Computed values

Formula  Symmetry  Case  Functional  Result  observed
InSiO₃  P-31m  -1% uniaxial strain along [1-100]  DFT-HSE06  cell parameter a 5.167 Å; lattice constant c 5.781 Å; density 4.712 g/cm3; average nearest-neighbour interatomic distance 1.758 Å; minimum first-shell distance around In 2.155 Å; first-shell In bond distance (max.) 2.171 Å  -
C₁₀H₆Cl₂N₂S₂  P-1  -  PET-MAD-S 1.6+D3(BJ) (machine-learned potential)  volume per atom 12.5 Å³ per atom  volume 12.72 Å³/atom (153 K, diffraction)